First-principles data

| formula | symmetry | case | functional | remark | calculated minimum direct energy gap [eV] | experiment |
|---|---|---|---|---|---|---|
| TeCrO6 | Pm | - | r2SCAN+rVV10 | - | 1.725 | - |
| trigonal Te | - | +1% uniaxial strain along [1-100] | B3LYP | - | 0.679 | unstrained Te (P3121): band gap = 0.34 eV (direct) |
| tetragonal TiBaO3 | No. 99 | -2% uniaxial strain along [001] | HSE | - | 3.698 | unstrained TiBaO3 (P4mm): smallest direct gap = 3.05 eV (298 K, optical absorption) |
| MoWS2Te2 | No. 156 | +4.5% biaxial strain in the (0001) plane, other dimensions held | rev-vdW-DF2 | doubtful: the gap is so narrow that the bands may be crossed or inverted | 0.970 | - |
| ZrAl6SrO12 | No. 5 | -2% biaxial strain in the (100) plane | DFT-LDA | - | 3.489 | - |
| zinc-blende GaP | F-43m | - | PBE0 | - | 3.449 | smallest direct gap = 2.9 eV (0 K) |
| Zn2Ca3SrN4 | No. 38 | - | GGA-PBEsol | - | 0.862 | - |
| Sn5MgO6 | No. 8 | at 9 GPa | HSE06@PBE | - | 0.983 | - |
| Li5PS4Cl2 | No. 38 | +1.5% uniaxial strain along [010] | HSE | - | 4.098 | - |
| La2CrO6 | I-42m | -1.5% biaxial strain in the (001) plane | r²SCAN | - | 2.674 | unstrained La2CrO6 (C2/c): band gap = 2.39 eV (powder, diffuse reflectance absorption edge) |
| SnO | Pmn21 | - | PBE0@PBE | - | 3.212 | SnO (P4/nmm): smallest direct gap = 2.5 eV |
| Mg2SiO4 | I4/mmm | at 10 GPa | HSE06@PBE | - | 6.428 | Mg2SiO4 (forsterite, Pnma) at ambient pressure: band gap = 8.7 eV (300 K, normal-incidence specular reflectance) |